Computed values

r2SCAN gives Hf3W2 in R-3m, No. 166 (in the Ta3W2 lattice) a calculated energy band gap of 0.00 eV.

Measurements on In0.5Ga0.5N (alloy, wurtzite, P63mc) find a band gap of 1.75 eV (film, 295 K, optical absorption). PBEsol+D3(BJ) gives InGaN2 in P-4m2, No. 115 (P = 15 GPa) a calculated energy band gap of 0.65 eV.